Simulation summary

zinc-blende MgSe [F-43m, no. 216], -1.5% (001) biaxial strain / LDA / static k value: 7.1
L12 Fe3Pt, -1.2% (110) biaxial strain / TM / net magnetic moment μ: 2.16 μ_B/atom; vs experimental value: unstrained Fe3Pt (Cu3Au (L1_2) type, ordered, Pm-3m): saturation moment per atom = 2.2 μB (extrapolated to 0 K, magnetization)
NaLi2YP2 [P-3m1] / r²SCAN / average electron effective mass: 0.46 m_e
ordered In0.4Al0.6As [I-4m2, no. 119], same cell size and shape as Ga2Al3As5 / PBEsol (remark: doubtful) / static k value: 12.4
TaVCrRu [P4mm, no. 99] / r²SCAN / mass density: 11.44 g/cm^3 / average nearest-neighbour interatomic distance: 2.590 angstrom / lattice constant a: 3.028 angstrom / length of lattice vector c: 6.093 angstrom / mean distance between the chromium site and the 14 closest atoms: 2.782 angstrom
Ag2CdGeS4 [I-4, no. 82], +0.75% (001) biaxial strain / HSE06 (remark: without LO-TO splitting) / ω_max(Γ): 376 1/cm
CdZn2WAs4 [I-42m] / MACE-MPA-0 (machine-learned potential) / formation energy per atom: 0.07 eV atom⁻¹
Pt2SeS [Fmmm], -0.75% uniaxial strain along [100] / PBEsol / theoretical minimum direct band gap: 0.223 eV
Rb3LuBrCl5 [P1] / PBEsol / average electron effective mass: 0.42 m_e
ordered GeS0.4Se0.6 [I4/mmm, no. 139] / vdW-DF2 / formation energy per atom: -0.30 eV atom⁻¹
CsScTe2 [Ama2, no. 40] / HSE06 / theoretical electronic band gap: 2.32 eV
Ga3AlN3Sb [Cm, no. 8], (001) plane strained biaxially by +2.4%, remaining dimensions unchanged / r²SCAN / electronic DOS in a window of about ±0.2 eV centered on the Fermi energy: 0.023 states/eV per atom / ΔE vs. the undeformed cell: 15.08 meV per atom / average in-plane stress (σxx + σyy)/2 (tensile > 0): 6.579 GPa
ordered ZnS0.2Se0.8 [I-4, no. 82] / HSE06 / theoretical electronic band gap: 2.59 eV; vs experimental value: ZnS0.2Se0.8 (P63mc): band gap = 2.84 eV (nanostructure, UV-vis absorption edge)
Hf4CoSi [I422, no. 97] / PBEsol / elastic constant C33: 160.3 GPa / elastic constant C44: 55.41 GPa / Drude ħω_p (rms average over x, y and z): 2.792 eV / Drude plasma frequency for light polarized in the basal plane: 1.909 eV / Drude plasma energy ħω_p along the c axis: 4.013 eV / ⟨ρλ⟩ (orientational average): 16.86 10⁻¹⁶ Ω m²
fergusonite LuNbO4 [C2/c], +0.8% uniaxial strain along [100] / PBEsol / static k value: 21.6; vs experimental value: unstrained LuNbO4 (C2/c): static permittivity = 17.4 (ceramic, microwave frequency (GHz))
BaSrScNbO6 [Cm, no. 8], +1% (001) biaxial strain / PBEsol / ΔE vs. the undeformed cell: 2.428 meV per atom / average in-plane stress (σxx + σyy)/2 (tensile > 0): 2.883 GPa
MoSSe [Cm, no. 8], +0.75% (100) biaxial strain / HISS+SOC / theoretical electronic band gap: 1.28 eV; vs experimental value: MoSSe (P3m1): band gap = 1.96 eV (film, 1 layer, 13 K, scanning tunnelling spectroscopy)
In2GaAl2As5 [I-4m2] / PBEsol / lowest ω_opt(Γ) (< 0 if imaginary): 46.23 1/cm
ordered In0.5Ga0.5N [Pmn21, no. 31] / PBEsol / lowest ω_opt(Γ) (< 0 if imaginary): 94.79 1/cm / average lattice thermal conductivity at room temperature: 65.67 W m-1 K-1 / lattice thermal conductivity (κxx + κyy + κzz)/3 at room temperature with one isotope per element: 69.73 W m-1 K-1
ordered Ga0.5Al0.5BN2 [Amm2, no. 38], -2.25% (001) biaxial strain / optB86b-vdW / theoretical minimum direct band gap: 3.392 eV
ordered Cs0.5K0.5SbO2 [C2, no. 5] / AM05 (remark: doubtful: it relaxed to a cell whose proportions differ from the given one's by over 8%) / atomic volume: 23.1 Å3/atom
PdAlSn [F-43m, no. 216] / PBEsol / lowest ω_opt(Γ) (< 0 if imaginary): 174.8 1/cm
Mn2IrIn [F-43m, no. 216] / mBEEF (remark: not the ground state) / net magnetic moment μ: 2.04 μ_B/atom
WReS3Te [P3m1, no. 156] / r2SCAN+D3(BJ)-ATM / electronic DOS in a window of about ±0.2 eV centered on the Fermi energy: 0.387 states/eV per atom